Simulation summary

Within r2SCAN+SOC, O$_{\mathrm{N}}$ (site 1 of 7) in Ta$_{3}$Nb$_{4}$N$_{7}$ (tantalum niobium nitride) in Amm2 (x_O = 7.14%) is found to have a mean density of states in a window of roughly ±0.4 eV centred on E$_{F}$ of 0.130 states/eV per atom.
Within PBEsol, Ni$_{4}$Zr$_{3}$Si$_{2}$Ge$_{2}$ in Cm is found to have a mean atomic volume of 14.3 Å3/atom.
Ge$_{\mathrm{B}}$ in CaB$_{2}$H$_{8}$ in P4$_{2}$/m (1/8 substitution) was studied in BLYP, where its total magnetic moment per cell equals 1 μB and its highest spin magnetic moment among all atomic sites equals 0.246 μB.
Zn$_{\mathrm{Ni}}$ in Ni$_{2}$AuSn$_{4}$ intermetallic in R-3m (1/8 substitution) was studied in AM05, where its mean density of states in a window of roughly ±0.4 eV centred on E$_{F}$ equals 0.392 states/eV per atom.
Within r2SCAN+rVV10, Mn$_{\mathrm{Cu}}$ (site 1 of 2) in enargite-type copper thiophosphate (1/12 substitution) is found to have a total magnetic moment per cell of 4 μB and a highest spin magnetic moment among all atomic sites of 3.844 μB.
The (10-10) surface of BaIrRh2In4 in R-3m (3.9 Å film) was studied in LDA (remark: doubtful: it includes the strain energy of another functional's geometry), where its surface energy γ equals 1.26 J/m².
Hf$_{\mathrm{Zr}}$ in Zr$_{3}$FeAl$_{3}$Si$_{2}$ (zirconium iron aluminum silicide) in P-62m (x_Hf = 11.1%) was studied in HSE06, where its mean density of states in a window of roughly ±0.4 eV centred on E$_{F}$ equals 0.416 states/eV per atom.
Sr2Ir2Sn in C2/c was studied in r2SCAN+SOC, where its mean density of states in a window of roughly ±0.2 eV centred on E$_{F}$ equals 0.216 states/eV per atom.
Ti4CuTe8 in F-43m was studied in r2SCAN, where its formation energy per atom equals -0.74 eV per atom.
Gd2S3-type Y2O3 in Pnma was studied in r2SCAN, where its mean atomic volume equals 12.8 Å3/atom. Experimentally, Y2O3 (Ia-3) has a volume of 14.81 Å³/atom (diffraction).
The (100) surface of MgLaIrSi$_{2}$ (magnesium lanthanum iridium silicide) in I-4m2 (film thickness 6.2 Å) was studied in optB86b-vdW (remark: doubtful: it includes the strain energy of another functional's geometry), where its surface energy γ equals 1.65 J/m².
The (001) surface of CrB-type YSi in Cmcm (5.7 Å film) was studied in PBEsol, where its E$_{vac}$ − E$_{F}$ equals 3.22 eV.